DFT-r2SCAN run on CaMnO₆Si₂ (C2) finished: formation energy per atom = -2.91 eV/atom [observed: CaMnO6Si2 (clinopyroxene, C2/c): formation enthalpy -2947.2 kJ/mol (298 K)]
DFT-PBE run on Pt₂Ti (Cmmm) finished: magnetic moment per atom = 0.16 μ_B/atom
DFT-PBE run on Ca3CrN4 (Pmn21) finished: crystallographic density Dx = 3.01 g cm⁻³, formation energy with respect to competing phases = 3 meV/atom, cohesive energy Ec = 4.79 eV/atom
DFT-PBE run on Ta5Ga3C (P63/mcm) finished: volume = 15.4 Å^3/atom
DFT-HSE06 run on TlAlF₄ (thallium tetrafluoroaluminate) (Cmc2₁) finished: calculated Eg (direct) = 5.14 eV
r2SCAN+U run on Br₆MnTc (P3̄1m) (remark: the magnetic order is undecided) finished: maximum on-site magnetic moment = 4.50 μB, saturation magnetization = 0.09 T, energy gain of the FM state over the most stable alternative spin configuration = -57 meV per magnetic atom
DFT-r2SCAN run on Co₉Fe₆Ni₂Y₂ (R3̄m) finished: volume = 13.0 Å^3/atom
r2SCAN+rVV10 run on YbCO (C2/m) finished: crystallographic density Dx = 8.38 g cm⁻³, formation energy with respect to competing phases = 289 meV/atom, cohesive energy Ec = 6.16 eV/atom
r2SCAN+U run on CoEu₂O₇Si₂ (P4̄2₁m) finished: volume = 13.8 Å^3/atom
DFT-PBEsol run on CK₄O₅ (P2₁/m) finished: crystallographic density Dx = 2.20 g cm⁻³
r2SCAN+rVV10 run on cubic perovskite thallium cadmium chloride finished: volume = 27.2 Å^3/atom [observed: TlCdCl3 (Pnma): volume 26.44 Å³/atom (diffraction)]
r2SCAN+rVV10 run on BiCrSe₃ (Pnma) (remark: the magnetic order is undecided) finished: magnetic moment per atom = 0.60 μ_B/atom
DFT-r2SCAN run on HfCo2P2 (Pnma) finished: B0 = 197 GPa
DFT-PBEsol run on H₂Mn₂V (P3̄m1) finished: volume = 7.6 Å^3/atom
r2SCANh run on Cl₄KLiZn (P2) finished: magnetic moment per atom = 0.00 μ_B/atom
r2SCAN+rVV10 run on Be₂LaOs₂ (I4/mmm) finished: formation energy per atom = -0.02 eV/atom